{"formula": "D022 TiAl3", "sg": "I4/mmm", "xc": "WC", "density of states within about 0.2 eV of the Fermi level [states/eV per atom]": 0.447, "mean Fermi velocity [10⁵ m/s]": 4.540}
{"formula": "B2 YRh", "xc": "GGA-PBEsol", "remark": "doubtful", "density of states within about 0.2 eV of the Fermi level [states/eV per atom]": 0.528, "mean Fermi velocity [10⁵ m/s]": 4.889}
{"formula": "nickel", "sg": "Fm-3m", "case": "(111) biaxial strain, ε = +0.8%", "xc": "GGA-PBE", "density of states within about 0.2 eV of the Fermi level [states/eV per atom]": 1.715, "mean Fermi velocity [10⁵ m/s]": 2.730, "spin polarisation near the Fermi level [%]": -79.51, "largest spin moment on one atom [μB]": 0.630, "energy relative to the unstrained cell [meV/atom]": 1.686, "mean in-plane stress, positive in tension [GPa]": 3.182, "experiment": "unstrained Ni (Fm-3m): ordered moment 0.62 μB (for Ni, neutron scattering)"}
{"formula": "C2 Ge1 Re4 Si1 Y2", "sg": "Amm2", "case": "+1.6% biaxial strain in (001), no Poisson relaxation", "xc": "GGA-PBEsol", "density of states within about 0.2 eV of the Fermi level [states/eV per atom]": 0.498, "energy relative to the unstrained cell [meV/atom]": 11.18, "mean in-plane stress, positive in tension [GPa]": 7.020}
{"formula": "Ga1 In2 Te4", "sg": "P3m1", "xc": "PBE+D3(BJ)", "density of states within about 0.2 eV of the Fermi level [states/eV per atom]": 0.470}
{"formula": "V3Mn3Ga2N2", "sg": "P-4m2", "case": "-1.5% biaxial strain in the (110) plane, other dimensions held", "xc": "GGA-PBE", "density of states within about 0.2 eV of the Fermi level [states/eV per atom]": 0.828, "spin polarisation near the Fermi level [%]": -0.01, "largest spin moment on one atom [μB]": 1.675, "energy relative to the unstrained cell [meV/atom]": 7.290, "mean in-plane stress, positive in tension [GPa]": -7.108}
{"formula": "ZrMoN2", "sg": "R-3m", "xc": "rSCAN", "density of states within about 0.2 eV of the Fermi level [states/eV per atom]": 0.512, "mean Fermi velocity [10⁵ m/s]": 4.881}
{"formula": "indium nitride", "sg": "P-6m2", "xc": "GGA-PBEsol", "density of states within about 0.2 eV of the Fermi level [states/eV per atom]": 0.172, "mean Fermi velocity [10⁵ m/s]": 4.107, "energy relative to the wurtzite structure [meV/atom]": 535.7}
{"formula": "praseodymium hexaboride", "sg": "Pm-3m", "xc": "r²SCAN", "remark": "not the ground state", "density of states within about 0.2 eV of the Fermi level [states/eV per atom]": 0.796, "spin polarisation near the Fermi level [%]": 90.75, "largest spin moment on one atom [μB]": 2.101, "experiment": "ordered moment 1.77 μB (for Pr, 1.74 K, neutron diffraction)"}
{"formula": "Li3 S2 Se1", "sg": "P4/mmm", "case": "external pressure of 15 GPa", "xc": "PW91", "density of states within about 0.2 eV of the Fermi level [states/eV per atom]": 0.245}
{"formula": "Cd1 Se3 Sn2", "sg": "P-3m1", "case": "constrained to the Sn2GeSe3 lattice", "xc": "GGA-PBE", "remark": "doubtful", "density of states within about 0.2 eV of the Fermi level [states/eV per atom]": 0.027}
{"formula": "Ag2 Pb1", "sg": "P6/mmm", "xc": "PBE+D3(BJ)", "remark": "doubtful", "density of states within about 0.2 eV of the Fermi level [states/eV per atom]": 0.331, "mean Fermi velocity [10⁵ m/s]": 8.799}